DFT results

We ran SevenNet-l3i5 (machine-learned potential) on Ti₂FePtCo₂Al₂ in P4̄m2, tetragonal and found that its volume per atom is 13 Å3/atom. When TiNbV₂Pd₁₂ in I4/mmm, tetragonal is calculated with MACE-MPA-0 (machine-learned potential), the C44 is 119.2 GPa, the isotropic Poisson ratio (VRH) is 0.272, the longitudinal wave velocity of the polycrystalline aggregate is 5.463 km s⁻¹, the transverse wave speed c_T in a polycrystalline solid is 3.058 km s⁻¹ and the Debye temperature from elastic constants is 409.2 K. When C10H4Cl2N2S in P-1 is calculated with HSE06+D3, the theoretical minimum direct energy gap is 2.387 eV and the hole effective mass (harmonic mean over directions) is 2.011 m0. We ran AM05 on defect chalcopyrite HgGa₂Se₄ (uniaxially strained by +2% along [001]) and found that its theoretical minimum direct energy gap is 0.971 eV. When unstrained HgGa2Se4 (thiogallate, I-4) is measured, the smallest direct gap is 1.95 eV (300 K, optical). We ran PBEsol on MgHfPb2O6 in F-43m and found that its volume per atom is 14 Å3/atom. When PbGeSeO6 in P312 is calculated with r2SCAN, the C13 is 67.65 GPa, the C33 is 151.2 GPa, the C44 is 45.69 GPa, the isotropic Poisson ratio (VRH) is 0.299, the longitudinal wave velocity of the polycrystalline aggregate is 5.571 km s⁻¹ and the transverse wave speed c_T in a polycrystalline solid is 2.981 km s⁻¹. We ran LDA on Sr2HfNiO6 in P4/mmm (P4/mmm order with 33% unlike pairs) (remark: doubtful) and found that its net magnetic moment μ is 0.1 μ_B/atom. We ran r2SCAN+rVV10 on PtTe₂O₈ in C2/m, monoclinic and found that its effective mass of electrons is 0.51 m0. We ran LDA+U on FeWO₄Cl in Pmmn, orthorhombic (up-down-up-down spin configuration) and found that its largest local spin magnetic moment μ_spin is 3.829 μ_B and its energy relative to the FM-initialized state is -7.770 meV per Fe atom. We ran r2SCAN on Cs₂CoSeSF in Cm, monoclinic (uniaxially strained by +2% along [112̄0]) and found that its hole effective mass (harmonic mean over directions) is 2.412 m0, its elastic strain energy is 1.966 meV/atom and its σ_uniaxial (tensile > 0) is 1.348 GPa. When TiMoS₃Se in R3m, rhombohedral is calculated with r2SCAN+D3(BJ), the C33 is 48.41 GPa, the C44 is 12.71 GPa and the isotropic Poisson ratio (VRH) is 0.251. We ran r2SCAN+D3(BJ) on TaPt₃Se₆Te₂ in P3m1, trigonal and found that its mean density of states in a window of roughly ±0.4 eV centred on E_F is 0.405 states/eV per atom. When In2BP2As in Cm is calculated with LAK (remark: doubtful: it includes the strain energy of another functional's geometry), the formation energy per atom is -0.1 eV/atom. When Hf₂FeCu₃Al₂ in P3m1, trigonal is calculated with HSE06 (remark: doubtful: it includes the strain energy of another functional's geometry), the formation energy per atom is -0.1 eV/atom. When α-PbO in P4/nmm, tetragonal (+2% strain along the [110] axis, no transverse cell relaxation) is calculated with PBE0-1/3, the theoretical electronic band gap is 3.2 eV. In experiments on unstrained PbO (tetragonal alpha-PbO, P4/nmm), the band gap is 1.9 eV (optical measurement). When MgZrAu in P4/nmm, tetragonal is calculated with PBEsol, the formation energy per atom is -0.5 eV/atom. We ran AM05 on LiH in Fm-3m and found that its bulk modulus B is 37 GPa. Experimentally, it has a bulk modulus of 31.95 GPa (single crystal, 298 K, natural Li isotopes, adiabatic). When ordered CaHf₀.₅Ti₀.₅O₃ in I4/m, tetragonal is calculated with LAK (remark: doubtful: it includes the strain energy of another functional's geometry), the formation energy per atom is -3.6 eV/atom. We ran HSE06+D3 on C₁₂H₈O₂S in C2/c, monoclinic and found that its theoretical electronic band gap is 3.8 eV. We ran PET-OMat-S (machine-learned potential) on TiCoAgAl in I4̄m2, tetragonal (remark: doubtful: the cell is unstable against strain in DFT) and found that its C11 is 115.8 GPa, its C12 is 158.0 GPa, its C13 is 117.2 GPa, its C33 is 147.3 GPa and its C44 is 37.44 GPa. We ran r2SCAN on MnCoTiSi2 in I-4m2 (remark: doubtful; without LO-TO splitting) and found that its maximum zone-center phonon frequency (no LO-TO splitting) is 535 cm-1. When CaRh₂Sn₇ in I4/mmm, tetragonal is calculated with MACE-MPA-0 (machine-learned potential), the lowest ω_opt(Γ) (< 0 if imaginary) is 42.69 cm-1. We ran MACE-MPA-0 (machine-learned potential) on V₃GeN₂ in P6₃/mmc, hexagonal and found that its shear modulus (VRH average) is 52.43 GPa, its Young's modulus (Voigt–Reuss–Hill average) is 139.2 GPa, its C11 is 190.2 GPa, its C12 is 61.22 GPa, its C13 is 150.4 GPa and its C33 is 255.3 GPa. When NbRu5Al4 in P4/mmm (at 3 GPa) is calculated with PET-OMAD-S (machine-learned potential), the volume per atom is 13 Å3/atom.